compound	space group	case	lab value	functional	remark	result
zinc-blende GaP	-	neutral vacant phosphorus site, 32-atom host supercell	-	PBEsol	doubtful	net magnetic moment of the simulation cell (spin only) 0.330 μB; largest single-site spin moment (m_max) 0.025 μB
NbSiAs	-	(100)-cut slab, approx. thickness 10 Å, Ge instead of the outermost As	-	r2SCAN	-	computed energy gap 0.00 eV
Sn3Ge4C3	Cm	-	-	PBE	-	ρ 5.962 g/cm³; ⟨dNN⟩ 2.207 Å; cell length a 12.47 Å; b 3.751 Å; c lattice constant 9.282 Å; ∠(a, c) of the conventional cell 118.8 degrees
ordered Mg0.25Zn0.75O	Pmm2	neutral zinc-on-magnesium antisite defect, 32-atom host supercell	Mg0.25Zn0.75O (alloy, P63mc): band gap 3.83 eV (film, optical absorption)	PBE	-	computed largest energy gap near the Fermi level 1.044 eV; computed gap between the highest occupied and lowest unoccupied levels 1.044 eV
1T-SnSe2	P-3m1	2D sheet, 2 ML	-	r2SCAN+D3(BJ)	-	cleavage energy Ecl 0.30 J/m²
InAl2P3	P3m1	substitutional silicon impurity at the aluminum site (site 2 of 2), substitution level 1/8	-	B3LYP	doubtful	net magnetic moment of the simulation cell (spin only) 0.500 μB; largest single-site spin moment (m_max) 0.012 μB
Sb3GaSeS3Te2	Cm	2D sheet, 1 ML	-	rev-vdW-DF2	-	hole effective mass (harmonic mean over directions) 0.626 m0
SnGe2N4	Pm	neutral vacant germanium site (site 4 of 4), supercell size: 28 atoms, reference: pure elements	-	PBE	-	E_form 7.87 eV
RbTlO	P4/nmm	(100) surface plane, film 7.6 angstroms in thickness	-	HSE06@PBE	-	computed lowest direct band-gap energy E_dir 2.097 eV
2H-Ag	-	(0001) surface plane, film 14.4 angstroms in thickness	Ag (Fm-3m): mean surface energy 1.1 J/m² (at the melting point)	PBE	-	surface energy γ 0.72 J/m²
hexagonal diamond Si	P63/mmc	-	Si (Fd-3m): smallest direct gap 3.5 eV (single crystal, approximate)	HSE06@PBE	-	computed lowest direct band-gap energy E_dir 1.626 eV
body-centered cubic Nb	-	(110) surface plane, film 11.5 angstroms in thickness	-	LDA	-	⟨dNN⟩ 2.739 Å; film thickness measured between the outermost atomic centers 8.974 Å; shortest interatomic distance 2.722 Å
Hf4CN2	I4/mmm	(100) surface plane, film 8.9 angstroms in thickness	-	r2SCAN	doubtful: it includes the strain energy of another functional's geometry	surface energy γ 1.69 J/m²
LiAgTaNbO6	R3	-	-	PBE	-	CBM effective mass 1.54 m0
3R-MoSSe	R3m	sheet, 2 layers	-	PBE+D3(BJ)	-	hole effective mass (harmonic mean over directions) 1.026 m0
ordered Cd0.25Mg0.5Zn0.25Te	Cm	substitutional indium impurity at the magnesium site (site 2 of 2), dopant: In, 12.5%	-	WC	doubtful	net magnetic moment of the simulation cell (spin only) 0.152 μB; largest single-site spin moment (m_max) 0.045 μB